Simulation summary

Formula & Space group & Theory & Result & observed \\
\hline
YbGe2 & No. 191 & r2SCAN meta-GGA & E_f -0.47 eV per atom & - \\
ThRuP & No. 187 & r²SCAN+rVV10 & average volume per atom 19.6 Å^3/atom & - \\
Au2InGa2 & P63/mmc & r2SCAN meta-GGA & E_f -0.27 eV per atom & - \\
BaAcSbO4 & No. 107 & r2SCAN meta-GGA & net magnetization 0.00 μB/atom & - \\
NaNbO3 & No. 221 & HSE06 hybrid DFT & computed E_g^dir 3.81 eV & NaNbO3 (Pbcm): smallest direct gap 4.45 eV (295 K, spectroscopic ellipsometry) \\
SrPtAl4Si2 & No. 123 & DFT (PBE) & average volume per atom 18.9 Å^3/atom & - \\
Na5Mn3O8 & No. 5 & r²SCAN+U & E_f -1.90 eV per atom & - \\
Ge(TeO3)2 & No. 14 & HSE06 hybrid DFT & E_f -1.21 eV per atom & - \\
Na2MnO4 & Fddd & r²SCAN+U & net magnetization 0.00 μB/atom & - \\
LiFeW3Cl12 & No. 149 & r²SCAN+U+rVV10 & density 4.44 g/cm^3; E_hull (compound itself excluded from the hull) -2 meV/atom & - \\
Mn2Hf2Ta3O13 & C2/m & DFT (PBE) & E_f -2.66 eV per atom & - \\
Pd7TlB & No. 216 & r2SCAN meta-GGA & density 11.85 g/cm^3; atomization energy per atom 4.34 eV per atom; density of states at the Fermi energy 0.44 per eV per atom & - \\